Computed values

hexagonal TlScS2 (P63/mmc, #194)
functional: G0W0 with spin-orbit coupling
calculated VBM–CBM gap: 1.63 eV
experiment: band gap 1.51 eV (optical)